Calculated properties

Task: estimate the r2SCAN meta-GGA result for Zr8LiPdAg2 in No. 139.
Answer: volume 20.8 Å³/atom

Task: estimate the vdW-DF2 result for VAu5 in No. 10.
Answer: net spin moment 0.00 μ_B/atom

Q: What does HLE16 give for InGa2B2As5 in No. 44?
A: The hole conductivity effective mass (directional harmonic mean) is 0.129 m_0.

Task: estimate the DFT (PBEsol) result for Fr6Se2IBr in P-6m2 (+2% biaxial strain in the (0001) plane) (remark: without LO-TO splitting).
Answer: highest optical phonon frequency at Γ 138 cm⁻¹

Task: estimate the RPA@r2SCAN result for AuTeH in P-1.
Answer: E_f 0.04 eV atom⁻¹

Task: estimate the OFR2 result for CuAuZnGeS4 in I-4.
Answer: hole conductivity effective mass (directional harmonic mean) 0.240 m_0

Task: estimate the HSE06 hybrid DFT result for YAu5 in No. 216.
Answer: calculated bandgap energy 0.00 eV

Q: What does DFT-LDA give for MnSn in No. 191?
A: The volume is 17.3 Å³/atom.

Task: estimate the mBEEF result for ordered In0.75Ga0.25P in No. 38 (at the lattice parameters of In3GaAs4).
Answer: calculated minimum direct band gap 0.525 eV
In experiments on In0.75Ga0.25P (P63mc), the band gap is 1.6 eV (nanostructure, 10 K, photoluminescence assigned to band-to-band emission).

Q: What does PET-OMAD-S (machine-learned potential) give for ordered Sn0.125Si0.875C in No. 216?
A: The lowest optical-branch frequency at the BZ center (negative for an imaginary mode) is 149.3 cm⁻¹, the lattice thermal conductivity (κxx + κyy + κzz)/3 at room temperature is 141.1 W/m·K and the orientation-averaged phonon thermal conductivity at room temperature for isotopically pure material is 172.8 W/m·K.

Task: estimate the MACE-MPA-0 (machine-learned potential) result for Cd2HgMgSe4 in No. 25 (at the lattice parameters of Cd2HgMgS4) (remark: without LO-TO splitting).
Answer: highest optical phonon frequency at Γ 335 cm⁻¹

Task: estimate the HSE06 hybrid DFT result for Y3Ir2CuAl3 in No. 189 (at the lattice parameters of Y3Ni2CuAl3).
Answer: calculated bandgap energy 0.00 eV

Q: What does TM give for inverse Heusler Mn2RuSn in F-43m?
A: The net spin moment is 1.81 μ_B/atom.

Task: estimate the DFT (PBEsol) result for pyrite-type SiN2 (ε_biax = -1.2% in the (001) plane) (remark: without LO-TO splitting).
Answer: highest optical phonon frequency at Γ 1047 cm⁻¹

Task: estimate the PBEsol+D3(BJ) result for K2CaIBr3 in Cm (+3% uniaxial strain along [010], other dimensions held).
Answer: calculated bandgap energy 3.45 eV

Task: estimate the BEEF-vdW result for MoF5 in No. 15.
Answer: E_f -2.50 eV atom⁻¹
In experiments on MoF5 (C2/m), the formation enthalpy is -1385 kJ/mol, or -2.392 eV/atom.

Q: What does r2SCAN meta-GGA give for MgCd3Hg2S6 in No. 156?
A: The lowest optical-branch frequency at the BZ center (negative for an imaginary mode) is 20.31 cm⁻¹.

Task: estimate the MACE-MPA-0 (machine-learned potential) result for PdSe2F in No. 20.
Answer: lowest optical-branch frequency at the BZ center (negative for an imaginary mode) 40.60 cm⁻¹

Q: What does rSCAN give for SrAl2S4 in No. 97 (remark: doubtful: it includes the strain energy of another functional's geometry)?
A: The E_f is -1.69 eV atom⁻¹.

Q: What does PET-OMat-S+D3(BJ) (machine-learned potential) give for GeBiTe2Se in No. 5 (ε_biax = -1% in the (001) plane) (remark: without LO-TO splitting)?
A: The highest optical phonon frequency at Γ is 285 cm⁻¹.

Q: What does PBE0 give for AgPbSeI in No. 160 (at the lattice parameters of NaPbSeI)?
A: The calculated bandgap energy is 2.55 eV.

Task: estimate the HSE06 hybrid DFT result for B3AlP3As in Amm2.
Answer: calculated minimum direct band gap 0.793 eV

Task: estimate the HSE06 hybrid DFT result for Hg2Zn5S4Se3 in No. 160.
Answer: calculated minimum direct band gap 0.745 eV

Task: estimate the r2SCAN meta-GGA result for Pb3SnS2Se2 in R-3m.
Answer: E_f -0.61 eV atom⁻¹